Simulation summary

PBEsol gives AgInS2 (Pmn21) a lowest optical phonon frequency at Γ (imaginary shown as negative) of 24.91 1/cm.

PBEsol0 gives MoCs2OF5 (I4mm) ((001) biaxial strain, ε = -2.4%) a lowest optical phonon frequency at Γ (imaginary shown as negative) of 43.27 1/cm.

PBEsol gives In2TlMn3Ti6 (Cmmm) a lowest optical phonon frequency at Γ (imaginary shown as negative) of 80.39 1/cm.

GAM gives Al5AsSb4 (R3m) (at 6 GPa) a lowest optical phonon frequency at Γ (imaginary shown as negative) of 34.78 1/cm.

r²SCAN gives AlLaLi2O4 (I-42m) ((110) biaxial strain, ε = +1.6%) a lowest optical phonon frequency at Γ (imaginary shown as negative) of 166.1 1/cm, a direction-averaged optical dielectric constant of 3.524 and an orientationally averaged refractive index in the long-wavelength limit of 1.877.

PBEsol predicts that half-Heusler BiCoZr (uniaxial strain ε = +2% along [110]) has a lowest optical phonon frequency at Γ (imaginary shown as negative) of 172.9 1/cm, an average lattice thermal conductivity at 300 K of 16.26 W/mK and a lattice thermal conductivity (κ_xx + κ_yy + κ_zz)/3 at 300 K with one isotope per element of 16.56 W/mK. In experiments on unstrained BiCoZr (F-43m), the thermal conductivity is 8.9 W/(m K) (polycrystal, 295 K, less the electrons' part, laser flash).

r2SCAN+D3(BJ) gives PtSnS2Te2 (P2/m) (uniaxial ε_[100] = -3.6%, ε_⊥ = 0) a lowest optical phonon frequency at Γ (imaginary shown as negative) of 82.93 1/cm.

optB88-vdW gives V5Mo (P-3m1) a lowest optical phonon frequency at Γ (imaginary shown as negative) of 171.7 1/cm.

r²SCAN gives Ga2InPAs2 (Imm2) a lowest optical phonon frequency at Γ (imaginary shown as negative) of 64.50 1/cm, an average lattice thermal conductivity at 300 K of 26.27 W/mK and a lattice thermal conductivity (κ_xx + κ_yy + κ_zz)/3 at 300 K with one isotope per element of 26.59 W/mK.

vdW-DF-C09 predicts that AlAg5 (P4/mmm) (uniaxial strain ε = +1.5% along [100]) has a lowest optical phonon frequency at Γ (imaginary shown as negative) of 62.23 1/cm.

r²SCAN predicts that Ga3AlPt4Ge4 (P-43m) (uniaxial strain ε = +2% along [001]) has a lowest optical phonon frequency at Γ (imaginary shown as negative) of 81.70 1/cm.

PET-OMat-S (machine-learned potential) gives Al4P2AsSb (R3m) a lowest optical phonon frequency at Γ (imaginary shown as negative) of 47.14 1/cm, an average lattice thermal conductivity at 300 K of 24.13 W/mK, a phonon thermal conductivity perpendicular to the c-axis at 300 K of 30.53 W/mK, a κ_L,c(300 K) of 11.32 W/mK and a lattice thermal conductivity (κ_xx + κ_yy + κ_zz)/3 at 300 K with one isotope per element of 24.31 W/mK.